Within PET-OMat-S (machine-learned potential), Cs2PbHgBr6 (P4/mmm) (remark: without LO-TO splitting) is found to have a maximum zone-center phonon frequency (no LO-TO splitting) of 135 cm^-1.
rock-salt ZrN was studied in PBEsol, where its density of states within about 0.2 eV of the Fermi energy equals 0.325 states/eV per atom, its avg. Fermi velocity vF equals 10.38 10⁵ m/s, its Voigt–Reuss–Hill shear modulus equals 161.9 GPa, its E_VRH equals 404.9 GPa, its elastic stiffness c11 equals 589.5 GPa and its elastic stiffness c12 equals 110.1 GPa. Measurements on it find a shear modulus of 157 GPa (cubic rocksalt), a Young's modulus of 340 GPa (sound velocity), a C11 of 471 GPa (295 K, neutron scattering) and a C12 of 88 GPa (rock salt).
Within MACE-MPA-0+D3(BJ) (machine-learned potential), Bi2Sb2Se3Te3 (R3m) (+2% biaxial strain in the (0001) plane) is found to have a strain energy per atom of 4.340 meV/atom and an average in-plane stress (tensile positive) of 1.129 GPa.
MnNbC2 (Amm2) was studied in PBEsol, where its crystal density equals 7.791 g/cm3, its mean nearest-neighbour distance equals 1.858 Å, its a equals 2.647 Å, its b lattice parameter equals 3.714 Å, its c-axis lattice parameter equals 7.454 Å and its avg. NN distance at the Nb site (15 neighbors) equals 2.526 Å.
t-HfO2 (pressure: 2 GPa) was studied in TPSS, where its mean atomic volume equals 11 Å³ per atom. As measured, HfO2 (P21/c) at ambient pressure has a volume of 11.53 Å³/atom (diffraction).
InGaS2 (P-3m1) (-0.75% isotropic strain within the (0001) plane) was studied in PBE+D3(BJ), where its lowest optical phonon frequency at Γ (imaginary shown as negative) equals 22.84 cm^-1.
BiRuO3 (R3c) (under +2.25% shear between [0001] and [1-100]) was studied in SevenNet-l3i5 (machine-learned potential), where its strain energy per atom equals 1.118 meV/atom and its shear component of the stress tensor equals 1.243 GPa.
Within MACE-MPA-0 (machine-learned potential), ScZrGa2 (Pmmm) (remark: without LO-TO splitting) is found to have a maximum zone-center phonon frequency (no LO-TO splitting) of 208 cm^-1.